{"compound": "RaMg₂S₃", "space_group": "No. 71", "method": "DFT (PBEsol)", "atomic volume [A^3/atom]": 23.3}
{"compound": "MoPt₂", "space_group": "No. 71", "expt.": "volume 14.77 Å³/atom (diffraction)", "method": "PET-OMat-S (machine-learned potential)", "atomic volume [A^3/atom]": 15.4}
{"compound": "ordered Ba₂Zn₀.₅Cd₀.₅AsSb", "space_group": "No. 8", "method": "PBEsol+D3(BJ)", "atomic volume [A^3/atom]": 31.7}
{"compound": "Heusler FeCo₂Si", "method": "DFT (PBEsol)", "atomic volume [A^3/atom]": 10.7}